## rhombohedral GeSi5N8 [R-3m], at 1.5 GPa
GFN1-xTB (tight binding) results
volume: 9 Å³/atom

## tetragonal CsRb3Cl2Br2 [I4/mmm]
GGA-PBE results
ΔH_f: -1.9 eV per atom

## Ru [Fm-3m]
GGA-PBE results
single-crystal elastic constant C44: 247.8 GPa
VRH Poisson's ratio: 0.249
longitudinal wave speed c_L in a polycrystal: 6.780 km/s
transverse sound velocity v_t of the polycrystalline aggregate: 3.920 km/s
Debye temperature (elastic): 541.2 K
experimental value: Ru (P63/mmc): longitudinal speed of sound 6.75 km/s (single crystal), transverse speed of sound 3668 m/s, or 3.668 km/s (polycrystal, 293 K); Ru (hcp, P63/mmc): Poisson's ratio 0.25 (298 K, annealed); Ru (hexagonal, P63/mmc): Debye temperature 600 K (approximate)

## monoclinic Tl2ZnHfS4 [C2/m]
GGA-PBE results
density ρ: 6.837 g cm⁻³
average nearest-neighbor distance ⟨d_NN⟩: 2.639 Å
cell parameter a: 15.16 Å
b-axis length: 3.696 Å
cell length c: 6.810 Å
lattice angle β of the conventional cell: 96.37 °